Calculations on Ag3AuZn2O8 in P-1 with optB88-vdW yield an effective mass of electrons of 1.13 mₑ.
Calculations on Sc2MnIr2NiAl2 in P-4m2 with BLYP yield a DOS near E_F (about ±0.2 eV) of 0.746 states/eV per atom, an electron spin polarization in an energy window around E_F of -51.75 % and a maximum atom-resolved spin moment of 2.015 Bohr magnetons.
Calculations on Mn4FePtPd4 in P4mm (on the lattice of Mn4FePtNi4) with MACE-MPA-0 (machine-learned potential) yield a G_Hill of 57.37 GPa, a Hill Young's modulus E_H of 155.1 GPa, an elastic stiffness constant C11 of 248.9 GPa, an elastic stiffness constant C12 of 169.2 GPa, an elastic stiffness constant C13 of 255.6 GPa and an elastic stiffness constant C33 of 323.2 GPa.
With r²SCAN, we obtain for ScZrTaO6 in P-31c a computed bandgap energy of 3.88 eV.
Calculations on Ga4N2PAs in P3m1 with r²SCAN yield a cell volume per atom of 16.2 Å³ per atom.
With MVS, we obtain for CrAsSe4 in C2/m (spins parallel) a maximum atom-resolved spin moment of 2.914 Bohr magnetons.
Calculations on CdSiO3 in P21/c (-2% uniaxial strain along [010]) with GGA-PBEsol (remark: doubtful) yield a hole conductivity effective mass (directional harmonic mean) of 5.854 mₑ.
With r²SCAN, we obtain for V4CrRu3 in P4/mmm (remark: doubtful: it includes the strain energy of another functional's geometry) a formation energy of -0.25 eV per atom.
Calculations on Pd9AgBi2 in P4/mmm with HSE06 yield a computed bandgap energy of 0.00 eV.
Calculations on Zr4BN3 in Pm-3m (at 2 GPa) with OFR2 yield a DOS near E_F (about ±0.2 eV) of 0.313 states/eV per atom.
With GGA-PBEsol, we obtain for Fe2Ni3Cu in P4/mmm (+0.75% biaxial strain in the (110) plane) a magnetization M of 1.10 μ_B/atom.
Calculations on NiAu2In2 in P-3m1 with GGA-PBEsol yield a DOS near E_F (about ±0.2 eV) of 0.521 states/eV per atom.
With HSE06+D3(BJ), we obtain for C4H12F2CuN20 in P4nc a G_Hill of 15.89 GPa, a Hill Young's modulus E_H of 39.46 GPa, an elastic stiffness constant C11 of 63.72 GPa, an elastic stiffness constant C12 of 36.72 GPa, an elastic stiffness constant C13 of 12.01 GPa and an elastic stiffness constant C33 of 23.23 GPa.
With GGA-PBEsol, we obtain for 2H-WSe2 in P63/mmc (+1.12% shear strain between [1-100] and [11-20]) a hole conductivity effective mass (directional harmonic mean) of 0.887 mₑ. When WSe2 (monolayer, P63/mmc) is measured, the hole mass is 0.45 m_e (monolayer, temperature dependence of Shubnikov-de Haas oscillation amplitude).
Calculations on MoOBrCl3 in P1 with r²SCAN+rVV10 yield a cell volume per atom of 23.7 Å³ per atom.
Calculations on MoAl5 in P6322 with PET-OMAD-S (machine-learned potential) yield a cell volume per atom of 15.1 Å³ per atom. In experiments on it, the volume is 15.43 Å³/atom (diffraction).
Calculations on SnI3Br in Pmn21 with r²SCANh yield a computed bandgap energy of 2.85 eV.
Calculations on TaFeGa5 in P4/mmm (-2.25% biaxial strain in the (001) plane, other dimensions held) with r²SCAN yield an E(ε) − E(0) of 15.47 meV atom⁻¹ and a mean in-plane normal stress in the tension-positive convention of -7.583 GPa.
Calculations on CsInS2 in R-3m with HSE06 yield an effective mass of electrons of 0.23 mₑ.
With GGA-PBEsol, we obtain for Zn6SSeTe4 in Cm a bulk modulus K of 35 GPa.
Calculations on Rb3TcO4 in I-42m (+2% uniaxial strain along [100], other dimensions held) with mBJ (remark: doubtful) yield a hole conductivity effective mass (directional harmonic mean) of 9.181 mₑ.
Calculations on Ag2Al in Pmmn (-0.5% biaxial strain in the (001) plane) with r²SCAN yield a DOS near E_F (about ±0.2 eV) of 0.294 states/eV per atom, an E(ε) − E(0) of 0.306 meV atom⁻¹ and a mean in-plane normal stress in the tension-positive convention of -0.774 GPa.
With M06-2X, we obtain for RbBrF in I4/mmm a computed bandgap energy of 6.40 eV.
Calculations on BaCu2Se2 in Pnma with M06-HF yield a computed bandgap energy of 6.89 eV. As measured, it has a band gap of 1.63 eV (diffuse reflectance).